SrCa2Ni9 [R-3m] by WC => spin polarisation in the vicinity of the Fermi level -28.70 %, largest atomic spin magnetic moment 0.333 μB
Ca4PdCuZn2 [P-6m2] by rVV10 => formation enthalpy -0.3 eV/atom
Zn2SnSiBi4 [I-4] by PET-OMAD-S (machine-learned potential) (remark: without LO-TO splitting) => highest Γ-point phonon frequency 282 1/cm
half-Heusler ErPtSb by PET-OMat-S (machine-learned potential) => V/N 24 Å³/atom
Pt2Ni3IrAl6 [Amm2] by rev-vdW-DF2 => DOS within ~0.4 eV of E_F 0.404 states/eV per atom
Sr3Au6Zn3AlGa2 [F222], -1% biaxial strain in the (010) plane by DFT-PBEsol => DOS within ~0.4 eV of E_F 0.456 states/eV per atom, strain energy per atom 0.648 meV per atom, half-trace of the in-plane stress tensor (compression negative) -0.485 GPa
alpha-BiF3 by PET-OMAD-S (machine-learned potential) => V/N 12 Å³/atom; vs measured: volume = 12.09 Å³/atom (295 K, diffraction)
Ag2HgSnSe2Te2 [C2] by DFT-PBEsol => isotropic shear modulus μ (Hill approximation) 13.10 GPa, VRH-averaged elastic modulus E 35.89 GPa, Hill-averaged Poisson ratio 0.370, speed of sound (longitudinal, polycrystalline) 3.108 km/s, polycrystalline transverse sound velocity 1.413 km/s, Debye temperature from elastic constants 152.6 K
ZrTi4Ir [C2/m], biaxially strained by +0.75% in the (001) plane by PBEsol+DMFT => calculated band gap E_g 0.0 eV
PdPb [Pnma] by DFT (LDA) => calculated band gap E_g 0.0 eV
C20H17ClN2O4 [P1], under 1.5 GPa by DFT (LDA) => electron effective mass m* 5.71 m_0
ZrRuSi [Imm2] by DFT (LDA) (remark: doubtful: it includes the strain energy of another functional's geometry) => energy relative to the Pnma phase 247.0 meV per atom
YZr2Co3 [P4/mmm] by DFT (LDA) (remark: doubtful: it includes the strain energy of another functional's geometry) => formation enthalpy -0.3 eV/atom
NbSn2PtSe8 [P2/m], lattice fixed to that of NbSn2PtS8 by HSE06+D3(BJ) (remark: doubtful: the run may have ended in a false, metastable or unconverged electronic or spin state) => DOS within ~0.4 eV of E_F 0.157 states/eV per atom
K2Na3Br5 [C2/m] by DFT-PBEsol (remark: doubtful) => hole eff. mass (directional harmonic avg.) 1.255 m_0
Cs2HfBr5I [I4mm], +1% biaxial strain in the (110) plane by HLE17 => calculated min. direct gap 2.955 eV
Au6Pd2Sn3Sb [Pmm2] by DFT-PBEsol => DOS within ~0.4 eV of E_F 0.450 states/eV per atom
rock-salt USb by r2SCAN-L => V/N 32 Å³/atom; vs measured: volume = 29.85 Å³/atom (diffraction)
Hf2Co6B [Fm-3m], biaxially strained by -1.5% in the (001) plane by SCAN => DOS within ~0.2 eV of E_F 0.259 states/eV per atom, spin polarisation in the vicinity of the Fermi level -84.00 %, largest atomic spin magnetic moment 0.730 μB
CsGaCl3 [Fm-3m] by SevenNet-0 (machine-learned potential) => B_0 21 GPa
AgAlSeSO8 [C2/m], C2/m-ordered, unlike-pair fraction 100% by DFT-PBEsol => electron effective mass m* 0.60 m_0
Pb3CdSSe3 [P4mm], +1% biaxial strain in the (001) plane by WC => strain energy per atom 2.448 meV per atom, half-trace of the in-plane stress tensor (compression negative) 1.411 GPa
ZrGe3O8 [C2/m] by DFT-PBEsol => V/N 10 Å³/atom
VIr [P4/mmm], lattice fixed to that of VCu by hybrid DFT (HSE06) => Debye temperature from elastic constants 343.4 K